| formula | symmetry | case | theory | result | experiment |
|---|---|---|---|---|---|
| Hg4Zn2Se5Te | P3m1 | - | r2SCAN meta-GGA | a-axis length 4.283 Å; length of lattice vector c 21.35 Å; theoretical density 7.124 g/cm^3; average nearest-neighbor distance 2.607 Å | - |
| Bi2Sb2Se3Te3 | R3m, No. 160 | - | r²SCAN+rVV10 | a-axis length 4.221 Å; length of lattice vector c 60.21 Å; theoretical density 6.869 g/cm^3; average nearest-neighbor distance 2.963 Å | - |
| copper monoxide (CuO) | R3m, No. 160 | under biaxial strain of +1.6% in the (0001) plane | r2SCAN meta-GGA | a-axis length 3.168 Å; length of lattice vector c 23.39 Å; theoretical density 5.845 g/cm^3; average nearest-neighbor distance 1.930 Å; minimum first-shell distance around O 1.928 Å; maximum first-shell O–neighbour separation r_max 1.951 Å | unstrained CuO (tenorite, C2/c): density 6.51 g/cm³ (X-ray density) |
| C10H24P2O4 | C2/m, No. 12 | ε_[001] = +2%, uniaxial | rVV10 | a-axis length 12.18 Å; cell length b 8.562 Å; length of lattice vector c 8.161 Å; theoretical density 1.201 g/cm^3; average nearest-neighbor distance 1.213 Å; minimum first-shell distance around O 1.270 Å | - |
| epsilon-bismuth sesquioxide | Pccn, No. 56 | ε_[100] = +1%, uniaxial | r2SCAN meta-GGA | a-axis length 5.135 Å; cell length b 12.68 Å; length of lattice vector c 5.595 Å; theoretical density 8.498 g/cm^3; average nearest-neighbor distance 2.118 Å; minimum first-shell distance around Bi 2.100 Å | Bi2O3 (Pccn): a = 4.955, b = 12.73, c = 5.585 Å (293 K, diffraction, on the paper's own axes); unstrained Bi2O3 (monoclinic, P21/c): density 9200 kg/m³ |
| Sn4SeS3 | Pm | -2.4% biaxial strain in the (010) plane | HSE06 hybrid DFT | a-axis length 5.913 Å; cell length b 4.103 Å; length of lattice vector c 8.546 Å; theoretical density 5.476 g/cm^3; average nearest-neighbor distance 2.635 Å; minimum first-shell distance around Se 2.752 Å | - |
| Ta3Nb4Co6 | R-3m, No. 166 | under biaxial strain of +0.75% in the (0001) plane | r2SCAN meta-GGA | a-axis length 4.993 Å; length of lattice vector c 25.65 Å; theoretical density 11.41 g/cm^3; average nearest-neighbor distance 2.529 Å; minimum first-shell distance around Co 2.433 Å; maximum first-shell Co–neighbour separation r_max 3.014 Å | - |
| Ba2BiTaO6 | C2/m, No. 12 | - | DFT (PBEsol) | a-axis length 10.39 Å; cell length b 6.010 Å; length of lattice vector c 6.089 Å; theoretical density 8.130 g/cm^3; average nearest-neighbor distance 2.161 Å; β (conventional cell) 125.2 deg | - |
| TaNb5C6 | R32 | -1% biaxial strain in the (0001) plane | r2SCAN meta-GGA | a-axis length 6.343 Å; length of lattice vector c 13.37 Å; theoretical density 7.676 g/cm^3; average nearest-neighbor distance 2.112 Å; minimum first-shell distance around C 2.107 Å; maximum first-shell C–neighbour separation r_max 2.236 Å | - |
| LaTlSeTe | P-6m2, No. 187 | under biaxial strain of -1.6% in the (0001) plane | HSE06 hybrid DFT | a-axis length 4.437 Å; length of lattice vector c 16.21 Å; theoretical density 6.609 g/cm^3; average nearest-neighbor distance 3.169 Å; minimum first-shell distance around Se 3.017 Å; maximum first-shell Se–neighbour separation r_max 3.400 Å | - |
| Ca2In | Pnma, No. 62 | - | r2SCAN meta-GGA | a-axis length 7.250 Å; cell length b 5.369 Å; length of lattice vector c 9.935 Å; theoretical density 3.349 g/cm^3; average nearest-neighbor distance 3.278 Å | a = 7.275, b = 5.371, c = 9.99 Å (diffraction, on the paper's own axes) |
| Hf4MnCu | P4/mmm, No. 123 | - | DFT (PBEsol) | a-axis length 3.154 Å; length of lattice vector c 10.68 Å; theoretical density 13.02 g/cm^3; average nearest-neighbor distance 2.760 Å; minimum first-shell distance around Cu 2.812 Å; maximum first-shell Cu–neighbour separation r_max 3.154 Å | - |
| Fe6SnSi | P4/mmm | +3.6% uniaxial strain along [110] | DFT (PBEsol) | a-axis length 4.028 Å; length of lattice vector c 5.878 Å; theoretical density 8.395 g/cm^3; average nearest-neighbor distance 2.459 Å; minimum first-shell distance around Fe 2.423 Å; maximum first-shell Fe–neighbour separation r_max 2.939 Å | - |
| SrCoPdO6 | P-31m | -1% uniaxial strain along [0001] | r2SCAN meta-GGA | a-axis length 5.010 Å; length of lattice vector c 10.76 Å; theoretical density 4.956 g/cm^3; average nearest-neighbor distance 1.960 Å; minimum first-shell distance around Co 1.846 Å; maximum first-shell Co–neighbour separation r_max 1.846 Å | - |
| 4H-zinc monosulfide | - | ε_[0001] = -1%, uniaxial | DFT (PBEsol) | a-axis length 3.796 Å; length of lattice vector c 12.27 Å; theoretical density 4.225 g/cm^3; average nearest-neighbor distance 2.314 Å; minimum first-shell distance around Zn 2.311 Å; maximum first-shell Zn–neighbour separation r_max 2.319 Å | unstrained ZnS (4H, P63mc): a = 3.82, c = 12.48 Å; unstrained ZnS (phase not stated): density 4 g/cm³ (powder, typical pigment grade) |
| SrTlO6I | P312, No. 149 | ε_[1-100] = -1%, uniaxial | HSE06 hybrid DFT | a-axis length 5.473 Å; length of lattice vector c 5.251 Å; theoretical density 6.230 g/cm^3; average nearest-neighbor distance 1.988 Å; minimum first-shell distance around I 1.871 Å; maximum first-shell I–neighbour separation r_max 1.877 Å | - |